With DFT-r2SCAN, we obtain for VMoC [P21/c] a ΔE_f of -0.4 eV/atom.
Calculations on HgBrF2 [P-3m1] with DFT-r2SCAN yield a volume per atom of 20 Å³ per atom.
With DFT-r2SCAN, we obtain for LiMnOs3 [P-3m1] (remark: the magnetic order is undecided) a site magnetic moment (max.) of 3.82 μB, a saturation magnetization of 0.00 T, a modulus of the electron spin polarization P(E_F) of 0.00 % and an energy of the lowest non-ferromagnetic order relative to the ferromagnetic state of -53 meV per magnetic atom.
Calculations on CuAuO(SeO3) [P-1] with r²SCAN+rVV10 yield a ΔE_f of -0.6 eV/atom.
Calculations on FeCrO4 [I41md] with r²SCAN+U yield a current spin polarization along the optimal direction of 0.00 %, a largest altermagnetic band splitting of 0.00 eV, a mean altermagnetic spin-splitting energy ⟨ΔE⟩ of 0.000 eV and an energy of the lowest non-altermagnetic order relative to the lowest altermagnetic order of -128.6 meV per magnetic atom.
With DFT-HSE06, we obtain for β-selenium dioxide [Pmc21] a calculated smallest direct gap of 5.45 eV.
With r²SCAN+rVV10, we obtain for Nb3InBi [I4/mmm] a volume per atom of 20 Å³ per atom.
Calculations on AlCr4SiS8 [Pmc21] with r²SCAN+U yield a net magnetic moment μ of 1.1 μB/atom.
With r²SCAN+U, we obtain for the (10-1) surface of MnSnO4 [P21/c] a γ_surf of 1.4 J m-2.
In the lab, RuSe2 (Pa-3) shows a volume of 17.42 Å³/atom (diffraction). Calculations on cubic ruthenium diselenide with r²SCAN+rVV10 yield a volume per atom of 18 Å³ per atom.
When NbN (Fm-3m) is measured, the shear modulus is 165 GPa (Voigt average of elastic constants measured by neutron scattering) and the Young's modulus is 360 GPa (cubic, 298 K). Calculations on NbN [Fm-3m] with DFT-r2SCAN yield a modulus of rigidity of 131 GPa and an elastic modulus of 347 GPa.
Calculations on La2NbO5 [Cm] with DFT-r2SCAN yield a volume per atom of 16 Å³ per atom.
With DFT-r2SCAN, we obtain for the (01-12) surface plane of HfCo3 [R-3m] a vacuum work function of 4.2 eV.
Calculations on the (021) surface plane of Ti3BO [Pnma] with DFT-PBEsol yield a γ_surf of 2.5 J m-2.
With DFT-r2SCAN, we obtain for Co3ZnGa3 [Ia-3d] a site magnetic moment (max.) of 0.76 μB, a saturation magnetization of 0.26 T, a modulus of the electron spin polarization P(E_F) of 51 % and an energy of the lowest non-ferromagnetic order relative to the ferromagnetic state of 7 meV per magnetic atom.
Calculations on zinc thiogallate (ZnGa2S4) [Imma] with DFT-HSE06 yield a calculated band gap of 1.4 eV.
With DFT-r2SCAN, we obtain for Ca5V3O13 [P63/m] a spin-spiral energy gain over the lowest collinear state of 0.0 meV per magnetic atom, an angle away from parallel or antiparallel alignment for the spiral's nearest rotating spins of 0.00 ° and a spin-spiral rotation angle per unit length of 0 ° per nm.
With DFT-r2SCAN, we obtain for IrAg [P2/m] (nonmagnetic calculation) a crystal density of 15.91 g/cm^3, an atomization energy per atom of 4.93 eV/atom and a N(E_F) of 0.585 per eV per atom.
Calculations on Cs4SiBr3 [P-42m] with DFT-HSE06 yield a calculated smallest direct gap of 1.89 eV.
Calculations on Li2CoO2 [I41/acd] with r²SCAN+U yield a ΔE_f of -1.7 eV/atom.
With r²SCAN+U, by a search for non-collinear orders, we obtain for iron(II,III) oxide (Fe3O4) [P21/m] a net moment μ_net with unconstrained spin directions of 1.17 μB per formula unit.
With DFT-r2SCAN, we obtain for BaOs2O6 [Fm-3m] a calculated smallest direct gap of 0.93 eV.
Experiment gives CoTe (hexagonal, P63/mmc) a density of 8.8 g/cm³ (298 K). With DFT-r2SCAN, we obtain for cobalt(II) telluride (CoTe) [C2/m] a crystal density of 6.67 g/cm^3, an energy relative to the most stable decomposition products of 119 meV per atom, an atomization energy per atom of 3.50 eV/atom and a N(E_F) of 0.65 per eV per atom.
In the lab, MnFeAl2 (alloy, Pm-3m) shows a saturation moment per atom of 0.4725 μB (5 K, vibrating sample magnetometry). With DFT-r2SCAN, we obtain for MnFeAl2 [Pmmm] a site magnetic moment (max.) of 3.29 μB, a saturation magnetization of 0.00 T and a modulus of the electron spin polarization P(E_F) of 0.00 %.
Calculations on Zr5GaBi2 [P4/mmm] with r²SCAN+rVV10 yield a net magnetic moment μ of 0.0 μB/atom.
With DFT-HSE06, we obtain for Na21CaZr12O35(NO2) [Cm] a crystal density of 4.03 g/cm^3 and an energy relative to the most stable decomposition products of 48 meV per atom.
With DFT-r2SCAN, we obtain for the (20-1) surface plane of MnTiN2 [P2/c] a γ_surf of 1.7 J m-2.
With r²SCAN+U, we obtain for Fe5O8 [C2/m] a modulus of rigidity of 61 GPa and an elastic modulus of 162 GPa.
With a learned potential, at 300 K with vibrations, on a structure that the potential relaxed and DFT didn't, we obtain for Zr4O [Cmce] a MLIP atomic volume at 300 K with phonon contributions of 18.95 Å³ per atom.
Measurements on CuFeO2 (delafossite, rhombohedral, R-3m) find a saturation moment per atom of 1.25 μB (powder, in a saturating field, 8 K, pulsed-field magnetization). Calculations on 2H-cuprous ferrite with r²SCAN+U yield a net magnetic moment μ of 0.0 μB/atom.
Calculations on Be2V(PO4)2 [P-3c1] with r²SCAN+U yield a crystal density of 3.24 g/cm^3 and an energy relative to the most stable decomposition products of -28 meV per atom.
With r²SCAN+rVV10, we obtain for UReO6 [Pc] a crystal density of 6.82 g/cm^3, an energy relative to the most stable decomposition products of 44 meV per atom and an atomization energy per atom of 6.35 eV/atom.